First-principles data

Crystal & Space group & Case & measured & Theory & Volume [Å³/atom] \\
\hline
In₃PbRu₂ & Fmmm & - & - & r2SCAN+SOC & 21.6 \\
MgO₃Zn₂ & I-4m2 & - & - & PBEsol & 11.8 \\
Bi₃Li₄SbSr₄ & I4mm & uniaxial strain ∥ [100]: +1.5% & - & PET-OMAD-S (machine-learned potential) & 28.3 \\
Mg2Ti2Ir2InAl & P-4m2 & +0.5% biaxial strain in the (001) plane & - & r2SCAN & 15.8 \\
InNZr₂ & P6₃/mmc & uniaxial strain ∥ [0001]: -1% & - & r2SCAN+SOC & 17.4 \\
Rh4CuNiAl6 & C2/m & - & - & SOGGA11 & 13.5 \\
Pb3Cd2S5 & I4/mmm & - & - & r2SCAN+rVV10 & 23.9 \\
L12 Pd₃Ti & - & uniaxial strain ∥ [111]: -2.4% & unstrained Pd3Ti (Pm-3m): volume = 13.94 Å³/atom (diffraction) & LDA & 13.9 \\